Simulation summary

Ta$_{11}$Mo (Immm) was studied in SOGGA11, where its volume equals 18.3 Å³ per atom. LiGe$_{2}$As$_{3}$ (Imm2) was studied in GGA-PBEsol, where its volume equals 22.8 Å³ per atom. LaCo$_{6}$As$_{2}$ (P4/mmm) was studied in BLYP, where its volume equals 15.7 Å³ per atom. Ir$_{4}$Zn$_{3}$In$_{3}$ (P2/m) was studied in rMS-RPBEl (remark: doubtful: the cell isn't fully relaxed), where its volume equals 17.6 Å³ per atom. SrMgSi (Pnma) was studied in r²SCAN, where its volume equals 25.3 Å³ per atom. InTe (indium monotelluride) (Fm$\bar{3}$m) (-1% strain applied along the [110] axis) was studied in PET-MAD-S 1.6 (machine-learned potential), where its volume equals 30.2 Å³ per atom. Measurements on unstrained InTe (Fm-3m) find a volume of 29.22 Å³/atom (diffraction). Sr3Ni (P6322) was studied in r²SCAN+rVV10, where its volume equals 40.4 Å³ per atom. Hg2PbSiP4 (I-4) was studied in r²SCAN, where its volume equals 24.0 Å³ per atom. C$_{2}$H$_{6}$Mg (P2$_{1}$/c) was studied in r²SCAN+D3(BJ), where its volume equals 8.3 Å³ per atom. Within PET-OMat-S (machine-learned potential), La$_{2}$Pd$_{3}$Au$_{4}$ (Fmmm) (-1% (100) biaxial strain) is found to have a volume of 20.2 Å³ per atom. Within GGA-PBEsol, In$_{4}$GaAs$_{4}$Bi (R3m) is found to have a volume of 28.9 Å³ per atom. Within EAM (force field), B2 PdAl (-0.8% (001) biaxial strain) is found to have a volume of 16.2 Å³ per atom.